DFT (PBEsol) run on vacancy-ordered double perovskite Cs2SnCl6, +1% biaxial strain parallel to (001) finished: strain energy = 0.365 meV/atom, average in-plane normal stress (+ tensile, − compressive) = 0.182 GPa
DFT (PBE) run on Cs2SnGeI6 [P4/m], uniaxial strain ε = -2% along [001] finished: uniaxial stress σ (positive in tension) = -0.669 GPa
PBE+D3(BJ) run on Bi2Se3 [Pnma] finished: cell parameter a = 11.66 Å, lattice constant b = 4.120 Å, lattice constant c = 11.43 Å, D_calc = 7.924 g/cc, average nearest-neighbor distance = 2.813 Å, smallest first-neighbour distance of selenium = 2.763 Å [experiment: a = 11.83, b = 4.09, c = 11.62 Å (diffraction, on the paper's own axes); Bi2Se3 (rhombohedral, R-3m): density = 7.66 g/cm³ (293 K)]
DFT (PBE) run on MgGeSi2O6 [R3] (remark: doubtful) finished: conduction-band effective mass = 1.20 m_0
DFT (r2SCAN) run on HfNbSi2O8 [P2], -2.4% uniaxial strain along [100] (remark: doubtful: the average over energy may be far from the value at the Fermi level itself, and can even change the other way) finished: density of states within about 0.4 eV of the Fermi energy = 0.308 states/eV per atom
DFT (r2SCAN) run on CaH2O2, two-dimensional structure, +3% in-plane biaxial strain finished: ionization potential (IP) = 5.2 eV
PET-OMat-S (machine-learned potential) run on RuMoN2 [P3m1] finished: bulk modulus = 245 GPa
DFT (r2SCAN) run on bcc Co finished: density of states within about 0.2 eV of the Fermi energy = 0.955 states/eV per atom, Fermi velocity averaged over the Fermi surface = 4.921 10⁵ m/s, spin polarization ratio near the Fermi energy = -71.84 %, maximum local spin moment = 1.966 μB [experiment: Co (Im-3m): ordered moment = 1.7 μB (film, for Co)]
DFT (LDA) run on YScAlN3 [P3m1] finished: lowest zone-center optical phonon frequency (negative if imaginary) = 150.5 cm⁻¹
DFT (PBE) run on YCu2Lu [Fm-3m] finished: atomic volume = 20 Å³/atom
HSE06@PBE run on LaLuO3 [P3m1], uniaxial [11-20] strain of +1.5%, laterally clamped (remark: doubtful: the k-points may have missed a band edge, or a crossing of bands) finished: theoretical band gap = 6.0 eV [experiment: LaLuO3 (Pnma): optical gap = 5.6 eV (at an unstated temperature, on a single crystal)]
DFT (PBE) run on Tl2CdGeTe4 [I-42m] finished: theoretical direct gap E_g,dir = 0.448 eV
DFT (LDA) run on alpha-NiS, +1.2% biaxial strain parallel to (0001) finished: lowest zone-center optical phonon frequency (negative if imaginary) = 68.96 cm⁻¹
DFT (LDA) run on Zn3S2Se [P3m1] finished: atomic volume = 19 Å³/atom
rev-vdW-DF2 run on HfPtS4 [P2/m], +1.5% biaxial strain parallel to (100) finished: conduction-band effective mass = 0.43 m_0
DFT (PBE) run on C [Fd-3m], -0.5% biaxial strain in the (001) plane finished: strain energy = 1.107 meV/atom, average in-plane normal stress (+ tensile, − compressive) = -5.842 GPa
DFT (PBEsol) run on ordered NbSe0.5Te1.5, two-dimensional structure, uniaxial Δa/a_0 = +1.6%, with a the shortest lattice vector finished: theoretical band gap = 0.0 eV
DFT (LDA) run on Zn6S2Se3Te [P3m1] finished: D_calc = 5.307 g/cc, average nearest-neighbor distance = 2.369 Å, cell parameter a = 3.917 Å, lattice constant c = 19.33 Å, average distance from the Zn site to its 4 nearest neighbors = 2.407 Å
DFT (r2SCAN) run on Sr2PbTiO6 [Amm2] (remark: doubtful: it includes the strain energy of another functional's geometry) finished: formation energy per atom = -2.6 eV/atom
DFT (r2SCAN) run on Ta3Nb3C2P4 [P-3m1] finished: density of states within about 0.4 eV of the Fermi energy = 0.627 states/eV per atom
DFT (PBE) run on PdSi [Pmmn], pressure: 1.5 GPa (remark: doubtful: it includes the strain energy of another functional's geometry) finished: H − H(Pnma) = 36.36 meV/atom
DFT (LDA) run on GeSb2Te4, sheet finished: lowest zone-center optical phonon frequency (negative if imaginary) = 36.43 cm⁻¹
DFT (PBEsol) run on ordered Sc0.875In0.125N [C2/m] (remark: doubtful: the gap is so narrow that the bands may be inverted) finished: m_h* (harmonic average over directions) = 0.433 m_0
DFT (PBEsol) run on zinc-blende GaSb [F-43m], -1% biaxial strain in the (001) plane (remark: without LO-TO splitting) finished: top zone-centre optical mode = 227 cm⁻¹ [experiment: GaSb (F-43m): highest zone-centre phonon = 226 cm⁻¹ (by Raman scattering, on a bulk sample)]